According to PBEsol, Bi-IV has an a-axis length of 11.34 Å, a cell parameter along the b axis of 6.663 Å, a lattice constant c of 6.534 Å, a density ρ of 11.24 g cm⁻³, an avg. NN distance rNN of 3.293 Å and a minimum first-shell coordination distance d_min of Bi of 3.251 Å. Experimentally, Bi (Cmce) has a = 4.53, c = 4.87 Å (film, 1 layer, 295 K, STM, on the paper's own axes). Experimentally, Bi (rhombohedral, R-3m) has a density of 9.8 g/cm³ (298 K).